Calculated properties

According to DFT (PBEsol), rhombohedral AlGaO₃ [No. 161] has a lowest ω_opt(Γ) (< 0 if imaginary) of 189.2 1/cm.
According to HSEsol, Ti2Nb3CrN6 [P3m1] has a magnetic moment of 0.2 μ_B/atom.
At the DFT (PBEsol) level, Pd2HgAg [C2/m] shows a density of states at the Fermi level of 0.510 states/eV per atom and an average v_F of 5.635 10⁵ m/s.
When unstrained HfO2 (monoclinic, P21/c) is measured, the smallest direct gap is 5.61 eV (powder, 300 K, diffuse reflectance). At the GW (G0W0 from PBE) level, tetragonal hafnium dioxide [No. 137] (ε = +1.6% along [100], all other strain components zero) shows a theoretical direct gap E_g,dir of 6.161 eV.
At the rev-vdW-DF2 level, rhombohedral SnSSe [No. 160] (remark: doubtful: it relaxed to a cell whose proportions differ from the given one's by over 8%) shows a density of states N(E) averaged over approximately E_F ± 0.2 eV of 0.354 states/eV per atom and an average v_F of 5.028 10⁵ m/s.
According to r2SCAN meta-GGA, tetragonal nickel(II) selenide [No. 131] (uniaxial strain ∥ [001]: +1.5%) has a lowest ω_opt(Γ) (< 0 if imaginary) of 131.2 1/cm.
According to rev-vdW-DF2, hexagonal WAsI [No. 187] has a density of states N(E) averaged over approximately E_F ± 0.2 eV of 0.867 states/eV per atom.
At the r2SCANh level, orthorhombic In₃AlSb₂P₂ [No. 38] (in the unit cell of In₃AlAs₂P₂) shows a theoretical band gap E_g of 1.0 eV.